At the LDA level, rhombohedral Si5C3Ge2 [R3m] shows a V/N of 13.4 Å³ per atom. At the PBEsol level, YSc2InN4 [I-4m2] (+0.8% uniaxial strain along [110]) shows a mean strain normal to the load axis of -0.174 %. At the PBEsol level, Pt2Ni2SiGe3 [Pm] (+2.4% uniaxial strain along [010]) shows a V/N of 14.8 Å³ per atom. At the HSE06@PBE level, cubic ZnS (at 2 GPa) shows a calculated E_g (direct) of 3.292 eV. Experimentally, ZnS (β, F-43m) at ambient pressure has a band gap of 3.6 eV (0 K). According to SCAN, CaCN2 [R-3m] (+1.2% uniaxial strain along [11-20]) has a V/N of 14.4 Å³ per atom. Experimentally, unstrained CaCN2 (R-3m) has a volume of 14.54 Å³/atom (diffraction). At the PET-OMAD-S (machine-learned potential) level, rutile MgF2 [P42/mnm] shows a V/N of 11.0 Å³ per atom. In the lab, it shows a volume of 10.88 Å³/atom (diffraction). At the r²SCAN level, tetragonal ZnSe [P4/nmm] shows a calculated band gap of 2.10 eV. When ZnSe (cubic, F-43m) is measured, the band gap is 2.67 eV (300 K). At the HSE06@PBE level, Li2TaNbO6 [R-3] (-0.8% biaxial strain in the (0001) plane) shows a calculated band gap of 4.84 eV. According to optB88-vdW, GeSiCSn [P3m1] (-1% biaxial strain in the (0001) plane) has a near-Fermi-level density of states (DOS, window half-width ≈ 0.2 eV) of 0.045 states/eV per atom, an energy relative to the unstrained structure of 2.753 meV/atom and a mean in-plane stress σ_∥ (positive = tensile) of -2.326 GPa. According to LDA, rhombohedral Mg4SiGe [R-3m] (remark: doubtful; without LO-TO splitting) has a maximum zone-center phonon frequency (no LO-TO splitting) of 290 cm⁻¹. At the PBE+D3(BJ) level, hexagonal BiNbTe4 [P-6m2] shows a length of lattice vector a of 3.668 angstrom, a c lattice constant of 14.40 angstrom, a density ρ of 8.040 g/cm3 and a mean nearest-neighbor separation of 2.973 angstrom. According to PBEsol, γ′-Fe3NiN (-0.75% uniaxial strain along [110]) has a magnetization M of 1.52 μB/atom. Experimentally, unstrained Fe3NiN (Pm-3m) has a saturation moment per atom of 1.44 μB. According to MACE-MPA-0+D3(BJ) (machine-learned potential), tetragonal CsRbPb2Cl6 [P4/mmm] has a stiffness matrix element C44 of 5.19 GPa. According to PBE, hexagonal Fe2SeTe [P-6m2] has a length of lattice vector a of 4.027 angstrom, a density ρ of 7.380 g/cm3 and a mean nearest-neighbor separation of 2.518 angstrom. According to WC, tetragonal In4NSb3 [P-4m2] has a near-Fermi-level density of states (DOS, window half-width ≈ 0.2 eV) of 0.214 states/eV per atom. According to PBEsol, tetragonal Sr2HfNbO6 [P4/mmm] has a near-Fermi-level density of states (DOS, window half-width ≈ 0.2 eV) of 0.256 states/eV per atom, a Hill shear modulus of 88.32 GPa, a VRH Young's modulus of 227.6 GPa, a stiffness matrix element C11 of 291.0 GPa, a stiffness matrix element C12 of 162.2 GPa and a stiffness matrix element C13 of 83.05 GPa. At the PET-OMat-S (machine-learned potential) level, rhombohedral InAlSb2 [R3m] (+4.5% shear strain between [1-100] and [0001]) (remark: without LO-TO splitting) shows a maximum zone-center phonon frequency (no LO-TO splitting) of 294 cm⁻¹. According to PBE+D3(BJ), hexagonal WReS2Se2 [P-6m2] (at 6 GPa) has a V/N of 17.1 Å³ per atom. At the PET-OMat-S (machine-learned potential) level, hexagonal CoTaN2 [P-6m2] shows an E_f of -0.35 eV per atom. At the HSE06@PBE level, orthorhombic SnGe2O6 [C222] (on the lattice of SnSi2O6) shows a calculated band gap of 4.72 eV. At the PBE+SOC level, Au2Ge2Se5 [P-3m1] (remark: doubtful) shows a near-Fermi-level density of states (DOS, window half-width ≈ 0.2 eV) of 0.482 states/eV per atom. According to PBEsol, orthorhombic BaGe [Cmcm] has a d_max from Ge to its first coordination shell of 2.621 angstrom. According to PBEsol, hexagonal NaLiS2 [P63/mmc] (+1.6% uniaxial strain along [1-100], other dimensions held) has a mean nearest-neighbor separation of 2.431 angstrom, a shortest center-to-vertex distance in the Li coordination polyhedron of 2.621 angstrom and a d_max from Li to its first coordination shell of 2.648 angstrom. At the revPBE+D3 level, orthorhombic ZnGeH6 [Imma] shows a calculated band gap of 0.23 eV. At the PBEsol level, monoclinic CdZnW2O8 [P2] (+3% biaxial strain in the (100) plane, other dimensions held) shows a mean in-plane stress σ_∥ (positive = tensile) of 7.774 GPa. According to PBE, BaVO3 [Pm-3m] has a V/N of 12.6 Å³ per atom. According to PBE+D3(BJ), TiAsCl [P3m1] (+2% biaxial strain in the (0001) plane) has a length of lattice vector a of 3.526 angstrom, a c lattice constant of 5.844 angstrom, a density ρ of 4.176 g/cm3, a mean nearest-neighbor separation of 2.514 angstrom, a shortest center-to-vertex distance in the Cl coordination polyhedron of 2.574 angstrom and a d_max from Cl to its first coordination shell of 2.574 angstrom. According to LDA, rhombohedral Al3GaH12 [R-3m] has a Hill shear modulus of 32.60 GPa, a VRH Young's modulus of 74.55 GPa, a stiffness matrix element C11 of 79.88 GPa, a stiffness matrix element C12 of 13.05 GPa and a stiffness matrix element C13 of 9.90 GPa. According to HSE06@PBE, rhombohedral CdZnSn2O6 [R3] (-2.25% biaxial strain in the (10-10) plane) has a calculated band gap of 2.98 eV. According to PBEsol, Hf2WTi2C5 [R3m] (+2.25% uniaxial strain along [1-100], other dimensions held) has a calculated band gap of 0.00 eV. According to PBE, Ta3Co2NiB [Fd-3m] has a length of lattice vector a of 11.41 angstrom. At the PBE level, high quartz (SiO2) (+1.5% biaxial strain in the (0001) plane) shows a length of lattice vector a of 5.184 angstrom, a c lattice constant of 5.487 angstrom, a density ρ of 2.344 g/cm3, a mean nearest-neighbor separation of 1.627 angstrom, a shortest center-to-vertex distance in the O coordination polyhedron of 1.627 angstrom and a d_max from O to its first coordination shell of 1.627 angstrom. When unstrained SiO2 (high quartz, P6222) is measured, a = 4.999, c = 5.457 Å. When unstrained SiO2 (β-quartz, P6222) is measured, the density is 2.53 g/cm³.